In the lab, Sc2O3 (Ia-3) shows a shear modulus of 90.5 GPa (on a polycrystal), a Young's modulus of 220 GPa (cubic, 293 K) and a Poisson's ratio of 0.288 (polycrystal, 99.8% dense, ultrasonic pulse-echo). At the revPBE+D3 level, cubic Sc2O3 (Ia-3) shows a polycrystalline shear modulus G of 80.0 GPa, an effective isotropic Young modulus Y of 208 GPa, a polycrystalline Poisson's ratio ν of 0.299, a stiffness matrix element C11 of 268 GPa, a stiffness matrix element C12 of 124 GPa and a stiffness matrix element C13 of 124 GPa.